Calculated properties

Q: What does r2SCAN0 give for Sr₃SiO₅ (I4/mcm, #140) (remark: without LO-TO splitting)?
A: The highest zone-center phonon frequency is 974 cm⁻¹.

Q: What does r²SCAN give for Ga₂Si₂O₇ (C2/c, #15) (remark: without LO-TO splitting)?
A: The highest zone-center phonon frequency is 1120 cm⁻¹.

Task: estimate the HSEsol result for the barium yttrium silver selenide BaYAgSe₃ (Cmcm, #63) (remark: without LO-TO splitting).
Answer: highest zone-center phonon frequency 199 cm⁻¹

Task: estimate the r2SCANh result for BaGa2O3S (Imm2) (remark: without LO-TO splitting).
Answer: highest zone-center phonon frequency 792 cm⁻¹

Q: What does r2SCAN+U give for LiMnVO4 (Cmcm) (remark: without LO-TO splitting)?
A: The highest zone-center phonon frequency is 873 cm⁻¹.

Q: What does HSE give for the copper zinc gallium sulfide CuZn₂GaS₄ (I-42m, #121) (remark: without LO-TO splitting)?
A: The highest zone-center phonon frequency is 355 cm⁻¹.

Q: What does r2SCAN0 give for Ba₂O(SeO₄) (C2/m, #12) (remark: without LO-TO splitting)?
A: The highest zone-center phonon frequency is 937 cm⁻¹.

Experiment gives Mg2SiO4 (Fd-3m) a highest zone-centre phonon of 834 cm⁻¹ (Raman).
Task: estimate the r²SCAN result for beta-Mg₂SiO₄ (remark: without LO-TO splitting).
Answer: highest zone-center phonon frequency 945 cm⁻¹

Task: estimate the PBE0 result for NaErF4 (I41/amd) (remark: without LO-TO splitting).
Answer: highest zone-center phonon frequency 476 cm⁻¹

Q: What does r2SCAN+rVV10 give for Hg₃GeI₂ (Cmce, #64) (remark: without LO-TO splitting)?
A: The highest zone-center phonon frequency is 257 cm⁻¹.

Task: estimate the r²SCAN result for the yttrium copper antimonide Y₃Cu₃Sb₄ (I-43d, #220) (remark: without LO-TO splitting).
Answer: highest zone-center phonon frequency 204 cm⁻¹

Task: estimate the r²SCAN result for the calcium vanadium oxide Ca₂V₂O₇ (P-1, #2) (remark: without LO-TO splitting).
Answer: highest zone-center phonon frequency 945 cm⁻¹

Q: What does r2SCAN+rVV10 give for the cesium mercury iodide CsHg₂I₅ (P2₁/m, #11) (remark: without LO-TO splitting)?
A: The highest zone-center phonon frequency is 201 cm⁻¹.

Task: estimate the r2SCANh result for langasite-type La₃Ga₅SnO₁₄ (remark: without LO-TO splitting).
Answer: highest zone-center phonon frequency 771 cm⁻¹

Q: What does r²SCAN give for Nd₂O₂Se (P-3m1, #164) (remark: without LO-TO splitting)?
A: The highest zone-center phonon frequency is 426 cm⁻¹.

Task: estimate the r²SCAN result for SiC4N4H10 (P21) (remark: without LO-TO splitting).
Answer: highest zone-center phonon frequency 3258 cm⁻¹

Q: What does r²SCAN give for gamma-Bi₂Sn₂O₇ (remark: without LO-TO splitting)?
A: The highest zone-center phonon frequency is 714 cm⁻¹.

Q: What does r²SCAN give for Ba3Zr2O7 (I4/mmm) (remark: without LO-TO splitting)?
A: The highest zone-center phonon frequency is 660 cm⁻¹.

As measured, ZnS (F-43m) has a highest zone-centre phonon of 278 cm⁻¹ (at 16 K, by Raman scattering).
Task: estimate the r2SCANh result for 4H-ZnS (P6₃mc, #186) (remark: without LO-TO splitting).
Answer: highest zone-center phonon frequency 345 cm⁻¹

Experimentally, Dy2O3 (Ia-3) has a highest zone-centre phonon of 589 cm⁻¹ (powder, Raman).
Task: estimate the PBE0 result for C-type Dy₂O₃ (remark: without LO-TO splitting).
Answer: highest zone-center phonon frequency 597 cm⁻¹

Q: What does r2SCANh give for La(CN2)Cl (P21/m) (remark: without LO-TO splitting)?
A: The highest zone-center phonon frequency is 2078 cm⁻¹.

Q: What does r2SCAN+U give for the bismuth copper iron oxide Bi₂CuFeO₆ (R3, #146) (remark: without LO-TO splitting)?
A: The highest zone-center phonon frequency is 598 cm⁻¹.

Task: estimate the r2SCANh result for the titanium tin oxide Ti₂SnO₆ (P4₂/mnm, #136) (remark: without LO-TO splitting).
Answer: highest zone-center phonon frequency 811 cm⁻¹

Task: estimate the r2SCAN+U result for Mn2TiO4 (P4322) (remark: without LO-TO splitting).
Answer: highest zone-center phonon frequency 677 cm⁻¹

Q: What does r2SCANh give for Sc₄As₂O₉ (P1, #1) (remark: without LO-TO splitting)?
A: The highest zone-center phonon frequency is 777 cm⁻¹.

Task: estimate the r2SCAN+rVV10 result for Ge₂TeS₂ (Cc, #9) (remark: without LO-TO splitting).
Answer: highest zone-center phonon frequency 410 cm⁻¹

Q: What does HSE give for the calcium dysprosium sulfide CaDy₂S₄ (I-42d, #122) (remark: without LO-TO splitting)?
A: The highest zone-center phonon frequency is 316 cm⁻¹.

Q: What does r2SCANh give for SrAl₂SiO₃N₂ (P2₁2₁2₁, #19) (remark: without LO-TO splitting)?
A: The highest zone-center phonon frequency is 1020 cm⁻¹.

Task: estimate the r2SCAN0 result for Sc3AlO6 (R-3) (remark: without LO-TO splitting).
Answer: highest zone-center phonon frequency 732 cm⁻¹

Task: estimate the HSEsol result for the magnesium cadmium sulfide Mg₃CdS₄ (R-3m, #166) (remark: without LO-TO splitting).
Answer: highest zone-center phonon frequency 389 cm⁻¹

Q: What does HSE give for the strontium tungsten oxide Sr₃W₂O₉ (R-3c, #167) (remark: without LO-TO splitting)?
A: The highest zone-center phonon frequency is 917 cm⁻¹.

Q: What does r²SCAN give for the cobalt aluminum oxide CoAl₃O₆ (R3, #146) (remark: without LO-TO splitting)?
A: The highest zone-center phonon frequency is 748 cm⁻¹.